{"compound": "α-MgH2", "space_group": "P42/mnm", "method": "LDA", "volume [Å³ per atom]": 10, "lab value": "volume = 10.27 Å³/atom (diffraction)"}
{"compound": "InGa3Sb4", "space_group": "P-43m", "method": "r²SCAN", "volume [Å³ per atom]": 30}
{"compound": "rhombohedral CaCN2", "space_group": "R-3m", "system": "at 6 GPa", "method": "r²SCAN", "volume [Å³ per atom]": 14, "lab value": "CaCN2 (R-3m) at ambient pressure: volume = 14.54 Å³/atom (diffraction)"}
{"compound": "tetragonal B3N2As", "space_group": "I-4m2", "method": "GFN1-xTB (tight binding)", "volume [Å³ per atom]": 8}
{"compound": "CsCl-type OsAl", "method": "PBEsol", "volume [Å³ per atom]": 13}
{"compound": "tetragonal LaScP2", "space_group": "P4/mmm", "method": "PET-OMAD-S (machine-learned potential)", "volume [Å³ per atom]": 23}
{"compound": "rock salt SrO", "method": "PBE", "volume [Å³ per atom]": 17, "lab value": "volume = 17.01 Å³/atom (diffraction)"}
{"compound": "zinc-blende AlAs", "space_group": "F-43m", "method": "LDA", "volume [Å³ per atom]": 22, "lab value": "volume = 22.67 Å³/atom (diffraction)"}
{"compound": "Rb", "space_group": "Im-3m", "method": "PET-OMAD-S (machine-learned potential)", "volume [Å³ per atom]": 85, "lab value": "volume = 88.56 Å³/atom (90 K, diffraction)"}
{"compound": "NaCl-type KBr", "method": "PET-OMAD-S (machine-learned potential)", "volume [Å³ per atom]": 35, "lab value": "volume = 35.94 Å³/atom (diffraction)"}
{"compound": "rock-salt PbTe", "space_group": "Fm-3m", "method": "PBE", "volume [Å³ per atom]": 35, "lab value": "volume = 29.18 Å³/atom (diffraction)"}
{"compound": "tetragonal LiAlO2", "space_group": "I41/amd", "method": "PBEsol", "volume [Å³ per atom]": 8, "lab value": "LiAlO2 (P41212): volume = 10.43 Å³/atom (345 K, diffraction)"}
{"compound": "tetragonal ordered BeSe0.5S0.5", "space_group": "P-4m2", "system": "1 + 1 superlattice", "method": "PBEsol", "volume [Å³ per atom]": 16}
{"compound": "Heusler HfNi2Ga", "method": "LDA", "volume [Å³ per atom]": 13, "lab value": "volume = 13.81 Å³/atom (diffraction)"}
{"compound": "cubic Mo3Ag", "space_group": "Pm-3m", "method": "PET-OMat-S (machine-learned potential)", "volume [Å³ per atom]": 16}
{"compound": "RuPtAgTi", "space_group": "F-43m", "method": "r²SCAN", "volume [Å³ per atom]": 15}
{"compound": "trigonal In2AlN3", "space_group": "P-3m1", "method": "PET-OMAD-S (machine-learned potential)", "volume [Å³ per atom]": 11}
{"compound": "rhombohedral ordered Ga0.5Al0.5N", "space_group": "R3m", "method": "PBEsol", "volume [Å³ per atom]": 11}
{"compound": "CaBe2P2", "space_group": "P-3m1", "method": "optB88-vdW", "volume [Å³ per atom]": 16}
{"compound": "Sc3PbS4", "space_group": "Pm-3m", "method": "LDA", "volume [Å³ per atom]": 19}
{"compound": "Mg3Sb2", "space_group": "P-3m1", "system": "at 3 GPa", "method": "PBEsol", "volume [Å³ per atom]": 24, "lab value": "Mg3Sb2 (P-3m1) at ambient pressure: volume = 26.18 Å³/atom (diffraction)"}
{"compound": "beta-Sn", "space_group": "I41/amd", "system": "at 1 GPa", "method": "PBEsol", "volume [Å³ per atom]": 26, "lab value": "Sn (I41/amd) at ambient pressure: volume = 27.06 Å³/atom (298 K, diffraction)"}
{"compound": "hexagonal Ti", "space_group": "P6/mmm", "system": "at 12 GPa", "method": "GFN1-xTB (tight binding)", "volume [Å³ per atom]": 17, "lab value": "Ti (P63/mmc) at ambient pressure: volume = 17.64 Å³/atom (diffraction)"}
{"compound": "half-Heusler MgCuSn", "method": "LDA", "volume [Å³ per atom]": 19, "lab value": "volume = 20.09 Å³/atom (diffraction)"}